{"compound": "CdSnSSe", "space_group": "P-6m2, no. 187", "system": "with the lattice vectors of CdPbSSe", "method": "HISS+SOC", "calculated electronic band gap [eV]": 0.59}
{"compound": "Hg3S2Se", "space_group": "Pmn2_1, no. 31", "system": "with the lattice vectors of Cd3S2Se", "method": "HSE06 hybrid DFT", "remark": "doubtful: the cells may be in different spin or electronic states, so their differences needn't come from the stated change", "calculated direct gap Eg,dir [eV]": 0.172}
{"compound": "SnZn4Se5", "space_group": "I-4m2, no. 119", "method": "PET-MAD-S 1.6 (machine-learned potential)", "remark": "without LO-TO splitting", "highest-frequency Γ mode without LO–TO splitting [cm-1]": 229}
{"compound": "SrMoSe4", "space_group": "I41/a", "method": "DFT (PBEsol)", "cell volume per atom [Å^3/atom]": 28.5}
{"compound": "M'-type gadolinium tantalate", "system": "-1% (001) biaxial strain", "method": "rev-vdW-DF2+U", "total magnetic moment per atom [μ_B/atom]": 1.17, "expt.": "unstrained GdTaO4 (C2/c): saturation moment per atom 1.147 μB (powder, saturating magnetisation at 2 K and 9 T)"}
{"compound": "YMoN3", "space_group": "Pmc2_1, no. 26", "method": "r2SCANh", "cell volume per atom [Å^3/atom]": 12.9}
{"compound": "strontium zirconium oxide (SrZrO3)", "space_group": "Pnma, no. 62", "system": "+2% (001) biaxial strain", "method": "DFT (PBEsol)", "remark": "without LO-TO splitting", "highest-frequency Γ mode without LO–TO splitting [cm-1]": 753}
{"compound": "Sr2PtPd3", "space_group": "R-3m, no. 166", "system": "+1.6% biaxial strain in (10-10), no Poisson relaxation", "method": "HSE06 hybrid DFT", "calculated electronic band gap [eV]": 0.00}
{"compound": "SrN3Cl", "space_group": "P2_1/m, no. 11", "method": "N12", "heat of formation [eV per atom]": -0.80}
{"compound": "Zr2Fe2Al", "space_group": "Immm, no. 71", "method": "revTPSS", "remark": "doubtful: it includes the strain energy of another functional's geometry", "heat of formation [eV per atom]": -0.29}
{"compound": "CaCdBr2", "space_group": "R-3m, no. 166", "method": "r2SCAN+rVV10+SOC", "cell volume per atom [Å^3/atom]": 35.3}
{"compound": "Y2ZrP3", "space_group": "I4/mmm", "system": "+1% biaxial strain in the (001) plane, other dimensions held", "method": "r2SCAN meta-GGA", "average nearest-neighbor distance [Å]": 2.717, "minimum first-shell coordination distance d_min of Zr [Å]": 2.677, "distance from zirconium to the furthest atom in its first coordination sphere [Å]": 2.800}
{"compound": "AcBr2I", "space_group": "Cmcm", "system": "+3% uniaxial strain along [010], other dimensions held", "method": "M11-L", "calculated direct gap Eg,dir [eV]": 3.300}
{"compound": "Nb2Co", "space_group": "I4/mcm, no. 140", "method": "vdW-DF3-opt2", "density of states within about 0.2 eV of the Fermi energy [states/eV per atom]": 0.900}
{"compound": "germanium monoselenide (GeSe)", "space_group": "R-3m, no. 166", "method": "HSEsol+SOC", "calculated direct gap Eg,dir [eV]": 0.343, "expt.": "GeSe (orthorhombic layered, Pnma): smallest direct gap 1.21 eV (300 K, photoreflectance)"}
{"compound": "MgCu2VTe4", "space_group": "I-42m", "method": "r2SCAN+rVV10", "heat of formation [eV per atom]": -0.33}
{"compound": "cuprite dicopper oxide", "system": "under an applied pressure of 8 GPa", "method": "vdW-DF3-opt1", "cell volume per atom [Å^3/atom]": 12.0, "expt.": "Cu2O (Pn-3m) at ambient pressure: volume 12.96 Å³/atom (diffraction)"}
{"compound": "Ti3Pd2", "space_group": "I4/mmm", "method": "revTPSS", "cell volume per atom [Å^3/atom]": 15.6}
{"compound": "Ba2LaRuO6", "space_group": "R-3", "system": "+2% uniaxial strain along [11-20]", "method": "HISS", "remark": "not the ground state", "cell volume per atom [Å^3/atom]": 15.5, "expt.": "unstrained Ba2LaRuO6 (P-1): volume 15.59 Å³/atom (diffraction)"}
{"compound": "Ta5VSe4", "space_group": "Cmmm, no. 65", "method": "DFT-LDA", "remark": "doubtful", "density of states within about 0.4 eV of the Fermi energy [states/eV per atom]": 0.547}
{"compound": "SrMgAsCl", "space_group": "R3m, no. 160", "method": "PET-OMat-S (machine-learned potential)", "cell volume per atom [Å^3/atom]": 28.9}
{"compound": "ordered Sr0.5Ca0.5BiO3", "space_group": "R3, no. 146", "system": "-0.75% (10-10) biaxial strain", "method": "r2SCAN meta-GGA", "c-axis length [Å]": 14.44, "calculated density [g/cm3]": 7.047, "average nearest-neighbor distance [Å]": 2.179, "minimum first-shell coordination distance d_min of Sr [Å]": 2.485, "distance from strontium to the furthest atom in its first coordination sphere [Å]": 2.758, "strain perpendicular to the (10-10) plane [%]": 0.639}
{"compound": "YNi3Zn2", "space_group": "P6/mmm, no. 191", "method": "BEEF-vdW", "heat of formation [eV per atom]": -0.38}
{"compound": "Cd2Hg2ZnS5", "space_group": "Cm", "method": "Stillinger-Weber (force field)", "incompressibility [GPa]": 66}
{"compound": "LaAgMgIn4", "space_group": "P4/mmm", "method": "DFT-LDA", "cell volume per atom [Å^3/atom]": 23.6}
{"compound": "Ti3Al5", "space_group": "Fmm2", "method": "EAM (force field)", "remark": "doubtful: it relaxed to a cell whose proportions differ from the given one's by over 8%; without LO-TO splitting", "highest-frequency Γ mode without LO–TO splitting [cm-1]": 283}
{"compound": "PbHg2ZnTe3S", "space_group": "Pmm2, no. 25", "method": "SCAN", "remark": "doubtful: it includes the strain energy of another functional's geometry", "heat of formation [eV per atom]": -0.26}
{"compound": "baddeleyite-type TaNO", "method": "DFT (PBEsol)", "cell volume per atom [Å^3/atom]": 10.6, "expt.": "volume 10.76 Å³/atom (diffraction)"}
{"compound": "CoPb2", "space_group": "I4/mcm, no. 140", "method": "r2SCAN meta-GGA", "calculated density [g/cm3]": 12.69, "average nearest-neighbor distance [Å]": 2.836, "a-axis length [Å]": 6.613, "c-axis length [Å]": 5.666, "average nearest-neighbor distance around Pb (CN = 15) [Å]": 3.285}
{"compound": "SrCaBr2", "space_group": "R-3m", "system": "+1.5% uniaxial strain along [1-100]", "method": "DFT (PBEsol)", "density of states within about 0.2 eV of the Fermi energy [states/eV per atom]": 0.616, "mean Fermi speed [10⁵ m/s]": 3.356, "E(ε) − E(0) [meV atom⁻¹]": 0.447, "axial stress under uniaxial loading (tensile positive) [GPa]": 0.246}
{"compound": "LaTaNbRu3", "space_group": "I4/mmm, no. 139", "method": "BEEF-vdW", "heat of formation [eV per atom]": -0.29}
{"compound": "germanium ditelluride (GeTe2)", "space_group": "Pbcn, no. 60", "system": "shear strain of +6.75% between the [100] and [001] directions", "method": "HSE06 hybrid DFT", "E(ε) − E(0) [meV atom⁻¹]": 10.67, "shear stress σs [GPa]": 1.673}